Calculated properties

We ran r²SCAN on ordered Zr₀.₅Ti₀.₅S (P-6m2, No. 187) and found that its V/N is 16.4 Å^3/atom. When bcc elemental lead is calculated with r²SCAN, the density is 11.11 g/cm3, the E_hull (compound itself excluded from the hull) is 42 meV per atom, the atomization energy per atom is 2.78 eV per atom and the DOS(EF) is 0.58 per eV per atom. Experimentally, Pb (Fm-3m) has a density of 11373 kg/m³ (293 K) and a cohesive energy of 2.03 eV per atom (298 K). When magnesium pyrovanadate (C2/m, No. 12) is calculated with r²SCAN, the G is 45 GPa and the elastic modulus is 119 GPa. When titanium monosulphide (P-6m2, No. 187) is calculated with GGA-PBE, the calculated band gap Eg is 0.00 eV. We ran GGA-PBE on CaMnO₆Si₂ (C2/c, No. 15) and found that its V/N is 11.9 Å^3/atom. In the lab, it shows a volume of 11.65 Å³/atom (diffraction). We ran r²SCAN on ThTiO4 (P21/c) and found that its V/N is 12.6 Å^3/atom. When BiLuTh (P4/nmm, No. 129) is calculated with r2SCAN+rVV10, the V/N is 29.6 Å^3/atom. When Au₃Tm (I4/mmm, No. 139) is calculated with GGA-PBE, the V/N is 19.7 Å^3/atom. Experimentally, Au3Tm (Pmmn) has a volume of 18.83 Å³/atom (diffraction).